Simulation summary

formula & space group & case & functional & remark & result & experimental value \\
\hline
trigonal Al$_{3}$P$_{2}$Sb & P3m1 & - & DFT (LDA) & - & elastic constant C44 33.40 GPa; Poisson's ratio (Hill average) 0.276; Vickers hardness (empirical estimate) 5.926 GPa; longitudinal speed of sound in a polycrystal 6.278 km/s; transverse speed of sound in a polycrystal 3.494 km/s; elastic Debye temperature 408.6 K & - \\
orthorhombic AlInAsP & Pmm2 & ε_[100] = -1%, uniaxial & DFT-PBEsol & - & energy relative to the unstrained cell 0.729 meV/atom; uniaxial stress, positive in tension -0.969 GPa & - \\
Heusler InAg$_{2}$Tm & - & - & MACE-MPA-0 (machine-learned potential) & - & longitudinal speed of sound in a polycrystal 3.387 km/s; transverse speed of sound in a polycrystal 1.666 km/s; elastic Debye temperature 202.0 K & - \\
rhombohedral TaBiS$_{2}$ & R-3m & - & PET-OMAD-S (machine-learned potential) & - & formation energy -0.15 eV per atom & - \\
orthorhombic NiPtCo$_{2}$Fe$_{2}$ & Amm2 & - & EAM (force field) & - & lowest optical phonon at the zone centre (negative if imaginary) 68.77 cm⁻¹ & - \\
orthorhombic calcium chloride & Pnnm & - & DFT-r2SCAN & - & lowest optical phonon at the zone centre (negative if imaginary) 47.42 cm⁻¹ & - \\
tetragonal AlNaTe$_{2}$ & I4/mcm & uniaxial strain ∥ [100]: +4.5%, transverse dimensions constant & PBE+D4 & doubtful & hole mass (harmonic mean over directions) 0.732 m_e & - \\
tetragonal Ga$_{2}$AlN$_{2}$As & I-4m2 & - & MACE-MPA-0 (machine-learned potential) & doubtful: it relaxed to a cell whose proportions differ from the given one's by over 8% & elastic constant C44 37.68 GPa & - \\
monoclinic SnWSi & Cm & - & DFT-PBEsol & - & density of states within about 0.4 eV of the Fermi level 0.257 states/eV per atom & - \\
tetragonal V$_{2}$GaAgO$_{6}$ & P4/mmm & - & rSCAN & doubtful: it includes the strain energy of another functional's geometry & formation energy -1.75 eV per atom & - \\
hexagonal close-packed niobium metal & - & - & revPBE & - & volume 18.8 Å³ per atom & Nb (Im-3m): volume = 17.98 Å³/atom (diffraction) \\
orthorhombic In$_{8}$CdFe & C222 & +3.6% shear, axes [010] and [100] & DFT-PBEsol & - & density of states within about 0.2 eV of the Fermi level 0.571 states/eV per atom; spin polarisation near the Fermi level -29.48 %; largest spin moment on one atom 1.759 μB; energy relative to the unstrained cell 1.344 meV/atom; shear stress 0.407 GPa & - \\
cubic titania & Fd-3m & (001) in-plane biaxial strain of +3%, no out-of-plane cell relaxation & GFN1-xTB (tight binding) & - & calculated band gap 3.04 eV & unstrained TiO2 (anatase, I41/amd): band gap = 3.2 eV \\
hexagonal technetium mononitride & P6$_{3}$/mmc & - & DFT-PBEsol & - & volume 9.4 Å³ per atom & - \\
cubic NiCo$_{3}$Si$_{8}$ & Pm-3m & ε$_{biax}$ = -3% in the (110) plane & DFT-PBE & - & energy relative to the unstrained cell 24.94 meV/atom; mean in-plane stress, positive in tension -11.00 GPa & - \\
rutile vanadium dioxide & P4$_{2}$/mnm & ε$_{biax}$ = +0.8% in the (100) plane & SevenNet-0 (machine-learned potential) & - & energy relative to the unstrained cell 1.937 meV/atom; mean in-plane stress, positive in tension 0.958 GPa & - \\
tetragonal In$_{2}$MgSiO$_{6}$ & I4/m & - & DFT-r2SCAN & doubtful & hole mass (harmonic mean over directions) 2.283 m_e & - \\
α-magnesium metal & - & ε$_{biax}$ = -0.8% in the (11-20) plane & EAM (force field) & - & volume 22.5 Å³ per atom & unstrained Mg (P63/mmc): volume = 23.24 Å³/atom (diffraction) \\
hexagonal gallium(III) nitride & P-6m2 & - & GW (G₀W₀@PBE) & - & calculated smallest direct gap 2.734 eV & GaN (P63mc): band gap = 3.39 eV (300 K) \\
Cd2HgSe3 & I-4m2 & - & DFT-PBEsol & - & lowest optical phonon at the zone centre (negative if imaginary) 27.04 cm⁻¹ & - \\
perovskite GaYO$_{3}$ & - & - & MACE-MPA-0 (machine-learned potential) & without LO-TO splitting & highest zone-center phonon 637 cm⁻¹ & - \\
Pb2In & I4/mmm & on the lattice of Hg2In & DFT-PBE & - & density of states within about 0.2 eV of the Fermi level 0.489 states/eV per atom; mean Fermi velocity 13.06 10⁵ m/s & - \\
NaI & Fm-3m & +1% biaxial strain in the (111) plane & PET-OMAD-S+D3(BJ) (machine-learned potential) & - & volume 30.8 Å³ per atom & unstrained NaI (Fm-3m): volume = 33.90 Å³/atom (diffraction) \\
cubic InRbCs$_{2}$F$_{6}$ & Fm-3m & uniaxial strain ∥ [111]: -4.5%, transverse dimensions constant & PBE+D3(BJ) & doubtful & hole mass (harmonic mean over directions) 1.721 m_e & - \\
monoclinic Hf$_{6}$CN$_{5}$ & C2/m & - & DFT-PBEsol & - & volume 11.5 Å³ per atom & - \\
rhombohedral nickel trialuminide & R-3m & ε_[0001] = +1.5%, uniaxial & EAM (force field) & - & energy relative to the unstrained cell 1.392 meV/atom; uniaxial stress, positive in tension 2.040 GPa & - \\
γ-nickel & - & - & DFT-PBE & - & bulk modulus 195 GPa & bulk modulus = 177.3 GPa (293 K, unmagnetised, soft) \\
trigonal TiHgNSb & P3m1 & - & DFT (LDA) & - & mean Fermi velocity 2.234 10⁵ m/s & - \\
alpha-quartz silicon dioxide & P3$_{1}$21 & - & DFT-PBEsol & without LO-TO splitting & highest zone-center phonon 1140 cm⁻¹ & highest zone-centre phonon = 1157 cm⁻¹ (1.5 K, infrared reflectivity fit) \\
monoclinic Ga$_{3}$NPAs & Cm & ε$_{biax}$ = -2% in the (001) plane & PET-MAD-S 1.6 (machine-learned potential) & - & volume 17.1 Å³ per atom & - \\
monoclinic Ni$_{2}$PtZrSi$_{4}$ & Pm & pressurized to 16 GPa & MACE-MPA-0 (machine-learned potential) & - & volume 13.1 Å³ per atom & - \\
cubic ordered Mg$_{0.75}$Zn$_{0.25}$Se & Pm-3m & - & SevenNet-0 (machine-learned potential) & - & bulk modulus 68 GPa & - \\